Simulation summary

We ran rMGGAC on NaFeO6I in P312 (at 5 GPa) and found that its net magnetic moment is 0.22 μB/atom.

We ran r2SCAN+rVV10 on BaFeO$_{8}$S$_{2}$ in P-3m1 (-0.75% uniaxial strain parallel to [0001]) and found that its net magnetic moment is 0.33 μB/atom.

When Fe3Ir8 in C2/m is calculated with r²SCAN, the net magnetic moment is 0.89 μB/atom.

We ran HSE06 on CrMo2C2 in R-3m and found that its net magnetic moment is 0.41 μB/atom.

Experiment gives Fe2MnSi (Fm-3m) a saturation moment per atom of 0.4625 μB (2 K, spontaneous magnetization). We ran LDA on Heusler Fe$_{2}$MnSi and found that its net magnetic moment is 0.75 μB/atom.

When NaPuCO5 in No. 194 is calculated with HISS, the net magnetic moment is 0.38 μB/atom.

We ran r²SCAN on Hf2Fe7 in C2/m (+2.25% shear strain between [100] and [010]) and found that its net magnetic moment is 1.73 μB/atom.

When Cs2KCrBrCl5 in I4mm is calculated with BEEF-vdW, the net magnetic moment is 0.30 μB/atom.